hexagonal BaTiSe3, uniaxial strain ε = +2% along [0001] by r2SCAN → atomic volume 27 Å³ per atom
Hf3Ru (space group Pm-3n) by r2SCAN → atomic volume 19 Å³ per atom
Hg1 La3 O1 (space group #221) by r2SCAN → atomic volume 26 Å³ per atom
NbCr5 (space group Cmmm) by PBEsol → atomic volume 12 Å³ per atom
Zr3NbMg2C2 (space group P-3m1), P3m1 order with 0% unlike pairs by PBEsol → atomic volume 18 Å³ per atom
ordered Fe2Ga0.5Al2.5 (space group #123), NSP calculation by PBEsol → atomic volume 12 Å³ per atom
Bi1 Br6 Cs2 In1 (space group #225), -2% biaxial strain parallel to (001) by PBEsol → atomic volume 38 Å³ per atom
Cu2Ga2Se2TeS (space group P1) by r2SCAN → atomic volume 22 Å³ per atom
Cu1 Ni4 Rh5 (space group #123) by MACE-MPA-0 (machine-learned potential) → atomic volume 13 Å³ per atom
RbSeO2F (space group P21/m) by SevenNet-0 (machine-learned potential) → atomic volume 22 Å³ per atom
Al2 Co3 (space group #166), uniaxial strain ε = -0.8% along [0001] by PBEsol → atomic volume 12 Å³ per atom
Mg5 Mn1 Pt6 (space group #71) by SevenNet-0 (machine-learned potential) (remark: not the ground state) → atomic volume 16 Å³ per atom
S4 V5 (space group #87), uniaxial strain ε = +0.5% along [001] by r2SCAN → atomic volume 14 Å³ per atom [lab value: unstrained S4 V5 (I4/m): volume = 14.47 Å³/atom (diffraction)]
Li1 Na1 Ra1 Sn1 Te4 (space group #82) by PBEsol → atomic volume 35 Å³ per atom
Fe7 Ni5 Pt2 (space group #123) by PET-OMat-S (machine-learned potential) → atomic volume 12 Å³ per atom
Mn1 Ni1 Y1 (space group #51) by PBEsol → atomic volume 17 Å³ per atom
rock-salt InN (space group Fm-3m) by HSE06 → atomic volume 12 Å³ per atom [lab value: InN (P63mc): volume = 15.39 Å³/atom (diffraction)]
Ga1 In5 N3 Sb3 (space group #156) by MACE-MPA-0 (machine-learned potential) → atomic volume 22 Å³ per atom
Au4 Ca2 Ga1 Ge3 (space group #115) by r2SCAN → atomic volume 20 Å³ per atom
B1 Ir1 (space group #63), +3% biaxial strain parallel to (010) by PBEsol → atomic volume 12 Å³ per atom
C14H14Cl2N2OHg (space group #2) by rVV10 → atomic volume 11 Å³ per atom [lab value: volume = 11.55 Å³/atom (293 K, diffraction)]
rhombohedral LaAlO3 by r2SCAN → atomic volume 11 Å³ per atom [lab value: volume = 10.85 Å³/atom (diffraction)]
InSbTe2 (space group Imma) by PET-OMAD-S (machine-learned potential) → atomic volume 30 Å³ per atom
Fe6 Ga1 Ge1 (space group #187), -2% biaxial strain parallel to (0001) by PET-OMat-S (machine-learned potential) → atomic volume 12 Å³ per atom